Computed values

r²SCAN predicts that rhombohedral In5N4P (R3m, No. 160) (-1% uniaxial strain parallel to [11-20]) has a volume per atom of 17.3 A^3/atom.

r²SCAN+D3(BJ) predicts that C4H9NO2Se (P-1) (at 1.5 GPa) has a volume per atom of 8.3 A^3/atom.

GGA-PBEsol predicts that tetragonal V5Ga4 (I4/mmm, No. 139) (ε_biax = +1.5% in the (001) plane) has a volume per atom of 14.1 A^3/atom.

MACE-MPA-0 (machine-learned potential) predicts that monoclinic In5GaSb3As3 (Cm, No. 8) has a volume per atom of 31.9 A^3/atom.

rev-vdW-DF2 predicts that trigonal Nb2ZrSeTe5 (P3m1, No. 156) has a volume per atom of 26.4 A^3/atom.

r²SCAN predicts that monoclinic NiIr2Se4 (C2/m, No. 12) has a volume per atom of 18.3 A^3/atom.

SG4 gives tetragonal GaAl4P2As3 (I-4m2, No. 119) a volume per atom of 21.7 A^3/atom.

GGA-PBEsol gives Pt3Mn4 (R3) (remark: not the ground state) a volume per atom of 14.2 A^3/atom.

HSE gives tetragonal Ti5Pt4Al (P4/mmm, No. 123) a volume per atom of 15.7 A^3/atom.

HSE predicts that orthorhombic CdMgO2 (Cmc21, No. 36) has a volume per atom of 13.0 A^3/atom.

GFN1-xTB (tight binding) predicts that trigonal Ga3AlN4 (P3m1, No. 156) has a volume per atom of 12.8 A^3/atom.

GAM gives tetragonal Ba4PbBr10 (I4/m, No. 87) a volume per atom of 39.6 A^3/atom.

GGA-PBEsol gives tetragonal Sr2PtZn3Ga4 (P-4m2, No. 115) a volume per atom of 19.6 A^3/atom.

Experiment gives unstrained W (Pm-3n) a volume of 16.42 Å³/atom (diffraction). spline MEAM (force field) gives W (Pm-3n) (-1.5% uniaxial strain along [110]) a volume per atom of 15.9 A^3/atom.

GGA-PBEsol predicts that orthorhombic NbRuCoPt (Pmmm, No. 47) (ε_biax = +3% in the (001) plane) has a volume per atom of 14.2 A^3/atom.

r²SCAN predicts that Cd5HgS5Te (P3m1) (at 2 GPa) has a volume per atom of 26.2 A^3/atom.